Task: estimate the SevenNet-l3i5 (machine-learned potential) result for orthorhombic WRuIr2 in Ama2, #40.
Answer: mean atomic volume 14.7 Å³/atom

Q: What does HSE06+D3 give for cubic CH4 in I-43m, #217 (under 0.5 GPa pressure) (remark: doubtful: two programs disagree under rVV10)?
A: The mean atomic volume is 8.5 Å³/atom.

Q: What does PBEsol give for monoclinic MgAsPN4 in Cc, #9?
A: The mean atomic volume is 12.5 Å³/atom.

Q: What does PET-OMat-S (machine-learned potential) give for monoclinic PdSe2 in P2_1/c, #14 (under 2 GPa pressure)?
A: The mean atomic volume is 20.6 Å³/atom.
Experimentally, PdSe2 (Pbca) at ambient pressure has a volume of 21.20 Å³/atom (diffraction).

Q: What does PBEsol give for rhombohedral Al7As2Sb5 in R3m, #160?
A: The mean atomic volume is 27.3 Å³/atom.

Q: What does r2SCAN give for monoclinic Ag2CdGeS2Te2 in C2, #5?
A: The mean atomic volume is 27.1 Å³/atom.

Q: What does r2SCAN+rVV10 give for rhombohedral InSbO3 in R3m, #160?
A: The mean atomic volume is 15.5 Å³/atom.

Q: What does r2SCAN+D3(BJ) give for rhombohedral RaSnF6 in R-3, #148 (under 6 GPa pressure)?
A: The mean atomic volume is 13.7 Å³/atom.

Q: What does HSEsol give for tetragonal Nb5Co in P4/mmm, #123?
A: The mean atomic volume is 16.1 Å³/atom.

Q: What does r2SCAN+D4 give for trigonal BeZn2Te3 in P3m1, #156 (under 1 GPa pressure)?
A: The mean atomic volume is 25.8 Å³/atom.

Task: estimate the HSE06 result for rhombohedral Mg3GeN3 in R-3, #148.
Answer: mean atomic volume 13.3 Å³/atom

Q: What does optB86b-vdW give for hexagonal AgCu6In in P-6m2, #187?
A: The mean atomic volume is 13.6 Å³/atom.